Simulation summary

Formula	Space group	Case	Functional	Remark	Result	observed
ZrMo₅N₆	C2/m	ε_biax = +1.6% in the (001) plane	r2SCAN	-	density of states within about 0.4 eV of the Fermi energy 0.386 states/eV per atom; energy relative to the unstrained structure 9.414 meV per atom; mean biaxial stress (tension positive) 9.086 GPa	-
CrFeO₃	R3c	-	SevenNet-0 (machine-learned potential)	-	V/N 10.4 Å³/atom	-
VS2	Pa-3	+1% biaxial strain in the (001) plane	revPBE	doubtful	density of states within about 0.4 eV of the Fermi energy 0.931 states/eV per atom; spin polarisation of the electronic states near the Fermi level 47.74 %	-
K2TeCl3I3	R3m	-	PET-OMat-S (machine-learned potential)	-	heat of formation -1.13 eV per atom	-
WSeTe	-	two-dimensional (2D) nanosheet	LDA	doubtful: it includes the strain energy of another functional's geometry	heat of formation -0.23 eV per atom	-
VTeF₂	P4/mmm	-	PBEsol	not the ground state	magnetic moment 0.29 μB/atom	-
In2AlP2As	I-4m2	-	r2SCAN	-	hole conductivity effective mass (directional harmonic mean) 0.212 m0	-
hafnium germanate	P-42₁m	-	PBEsol	-	V/N 10.9 Å³/atom	HfGeO4 (I41/a): volume 10.34 Å³/atom (diffraction)
Zr3CN2	C2/m	C2/m order with 44% unlike pairs	PET-OMAD-S (machine-learned potential)	-	Voigt–Reuss–Hill shear modulus 144.3 GPa; E_Hill 358.5 GPa; VRH Poisson's ratio 0.242; longitudinal sound speed in the polycrystalline material 7.691 km/s; transverse elastic wave velocity in the polycrystal 4.484 km/s; elastic Debye temperature θD 645.0 K	-
Ga3As2Bi	I-4m2	-	PBE	-	D_calc 5.878 g/cm3; average nearest-neighbour interatomic distance 2.562 angstrom; a-axis lattice constant 4.230 angstrom; unit cell dimension c 17.93 angstrom; average nearest-neighbor distance at the 4-coordinate Bi site 2.714 angstrom	-
zirconium molybdate	-	two-dimensional (2D) nanosheet, uniaxial ΔL/L0 = +3.2% along the in-plane direction orthogonal to a shortest lattice vector	r2SCAN	-	calculated band gap Eg 3.66 eV	-
TaW₂Mo₂	Fmm2	sheared by +2.25% between the [001] and [100] axes	PBE	-	average nearest-neighbour interatomic distance 2.715 angstrom; minimum distance from W to its nearest neighbors 2.715 angstrom; longest W–neighbour distance in the first coordination sphere 3.248 angstrom	-
scheelite-type NaO₄I	I4₁/a	ε_biax = +1.5% in the (001) plane	HSE06@PBE	-	calculated band gap Eg 3.93 eV	-
YSc2InN4	Pmm2	+1% biaxial strain in the (001) plane	PBEsol	-	longest Y–neighbour distance in the first coordination sphere 2.387 angstrom; (001) out-of-plane strain -0.542 %	-
InGaSSe	R3m	uniaxial [11-20] strain of -3%	r²SCAN+rVV10	-	calculated band gap Eg 1.51 eV	-
purple plague (AuAl₂)	-	-	PBEsol	-	density of states within about 0.2 eV of the Fermi energy 0.301 states/eV per atom; average vF 10.96 10⁵ m/s; Voigt–Reuss–Hill shear modulus 41.93 GPa; E_Hill 112.2 GPa; second-order elastic constant C11 154.6 GPa; second-order elastic constant C12 95.70 GPa	-
ScVC₂	R-3m	ε_biax = +1.2% in the (10-10) plane	PBE	-	a-axis lattice constant 3.061 angstrom; unit cell dimension c 15.60 angstrom; D_calc 4.675 g/cm3; average nearest-neighbour interatomic distance 2.149 angstrom; minimum distance from V to its nearest neighbors 2.104 angstrom; longest V–neighbour distance in the first coordination sphere 2.125 angstrom	-
Tl₂Ga₂SSe₃	P3m1	-	HSE06@PBE	doubtful: the step to a band edge, which was taken from another method's bands, may not hold here	calculated band gap Eg 0.25 eV	-
spinel cadmium aluminum selenide	-	-	PBE	-	frequency of the lowest Γ-point optical mode (negative values denote imaginary frequencies) 71.50 cm⁻¹; signed birefringence (nε − nω) 0.000	-
MgZnSSe	P3m1	-	WC	-	heat of formation -0.97 eV per atom	-
ordered Zr₀.₅Hf₀.₅O₂	P4/mmm	-	r2SCAN	-	V/N 10.9 Å³/atom	-
AgMg₂GaSe₄	Pmn2₁	ε_biax = +1.2% in the (010) plane	CHGNet 0.3.0 (machine-learned potential)	-	energy relative to the unstrained structure 0.875 meV per atom; mean biaxial stress (tension positive) 0.480 GPa	-
In3GaP4	P-43m	-	HSEsol	-	calculated band gap Eg 1.36 eV	In0.75Ga0.25P (P63mc): band gap 1.6 eV (nanostructure, 10 K, photoluminescence assigned to band-to-band emission)
CsCu2F3	Cmcm	-	PBE+rVV10L	doubtful	hole conductivity effective mass (directional harmonic mean) 3.565 m0	-